Computed values

1. RuGe₂ in C2/m: r2SCAN computed minimum direct energy gap 0.47 eV
2. MnCr₂O₈ in P3̄: GW (G0W0 from r2SCAN) computed minimum direct energy gap 2.88 eV, bandgap calculated with spin–orbit coupling (SOC) 2.78 eV, energy separation between the spin-up and spin-down valence band maxima 0.17 eV, magnitude of the conduction-band-edge exchange splitting 0.08 eV, Z factor at the valence band edge 0.67, Z_CBM 0.68
3. K₂CeNb₅O₁₅ in P4/mbm: HSE06 computed minimum direct energy gap 2.04 eV
4. Rb₂LiTiBr₆ in C2/m: HSE06 computed minimum direct energy gap 2.40 eV
5. BaLaNiTe₃ in Cmcm: HSE06 computed minimum direct energy gap 1.25 eV
6. Na₂CeCoF₈ in P2/m: HSE06 computed minimum direct energy gap 1.81 eV
7. Mg2ScO2(PO4) in C2/c: HSE06 computed minimum direct energy gap 6.61 eV, bandgap calculated with spin–orbit coupling (SOC) 6.50 eV
8. PaP₂O₇ in P2₁2₁2₁: r2SCAN computed minimum direct energy gap 1.47 eV, bandgap calculated with spin–orbit coupling (SOC) 1.24 eV
9. LiBaYS₃ in Cmcm: HSE06 computed minimum direct energy gap 2.94 eV, bandgap calculated with spin–orbit coupling (SOC) 2.74 eV
10. AgSbF6 in P-31c: r2SCAN computed minimum direct energy gap 2.33 eV, bandgap calculated with spin–orbit coupling (SOC) 2.23 eV
11. FeIn₂Cl₈ in C2/m: HSE06 computed minimum direct energy gap 3.42 eV
12. UBr4Cl in P-1: HSE06 computed minimum direct energy gap 2.67 eV
13. RbCdRhF6 in Imma: HSE06 computed minimum direct energy gap 3.41 eV, bandgap calculated with spin–orbit coupling (SOC) 3.36 eV
14. KZnPuCl₆ in P3̄1c: HSE06 computed minimum direct energy gap 3.66 eV
15. Ra₂ZnGe₂O₇ in P4̄2₁m: r2SCAN computed minimum direct energy gap 3.69 eV, bandgap calculated with spin–orbit coupling (SOC) 3.46 eV
16. Ruddlesden–Popper Sr3Ti2O7 in I4/mmm: HSE06 computed minimum direct energy gap 3.73 eV, bandgap calculated with spin–orbit coupling (SOC) 3.43 eV; vs observed: optical gap 3.22 eV (taken as an indirect gap, at an unstated temperature, by photocurrent spectroscopy)
17. ErTmW₂N₆ in C2/c: HSE06 (remark: 4f levels left out) computed minimum direct energy gap 3.46 eV, bandgap calculated with spin–orbit coupling (SOC) 3.27 eV, computed Eg^dir (with SOC) 3.42 eV
18. YNbPd₂Sn₂ in Pmn2₁: HSE06 computed minimum direct energy gap 0.70 eV, bandgap calculated with spin–orbit coupling (SOC) 0.54 eV, computed Eg^dir (with SOC) 0.69 eV
19. BaTe₂F₁₀ in C2/c: HSE06 computed minimum direct energy gap 6.69 eV, bandgap calculated with spin–orbit coupling (SOC) 6.46 eV, computed Eg^dir (with SOC) 6.59 eV
20. C12H24Cl2CuN4O18Sr2 in P-1: HSE06 computed minimum direct energy gap 3.70 eV
21. SrCu2S2 in I4/mmm: r2SCAN computed minimum direct energy gap 1.44 eV
22. Cr₂Ti₆O₁₅ in P1̄: HSE06 computed minimum direct energy gap 2.85 eV
23. BiB₄O₆(OH)₃ in P1̄: HSE06 computed minimum direct energy gap 5.95 eV, bandgap calculated with spin–orbit coupling (SOC) 5.10 eV, computed Eg^dir (with SOC) 5.28 eV
24. Cs₂PdI₂Cl₄ in I4/mmm: r2SCAN+rVV10 computed minimum direct energy gap 1.06 eV, bandgap calculated with spin–orbit coupling (SOC) 0.66 eV